C1 Hg1 Mn2 (#166), FM configuration by PBEsol+SOC => magnetic moment 1.06 μB/atom
Li1 Lu2 Nb1 O6 (#14), ε_biax = -0.8% in the (010) plane by HSE => theoretical band gap 5.25 eV
O10 P2 Pb2 U1 (#12) by HSE (remark: doubtful: it relaxed to a cell whose proportions differ from the given one's by over 8%) => volume 17.3 Å³/atom [lab value: O10 P2 Pb2 U1 (P-1): volume 15.35 Å³/atom (diffraction)]
Pt2Zn4GaSi (P-6m2) by r²SCAN => formation energy -0.42 eV/atom
Ir1 Mn1 (#123), [110]–[001] shear strain: +3.6% by BEEF-vdW => magnetic moment 0.00 μB/atom
C5H10N2O5 (C2/c), at 1 GPa by GW (G0W0@PBEsol) => theoretical smallest direct gap 7.860 eV
C6H4S4 (#2), under 1 GPa by r2SCAN+D3(BJ) (remark: without LO-TO splitting) => highest zone-center phonon 3237 cm-1
Bi1 Ca2 I1 (#156) by GGA-PBEsol => volume 38.9 Å³/atom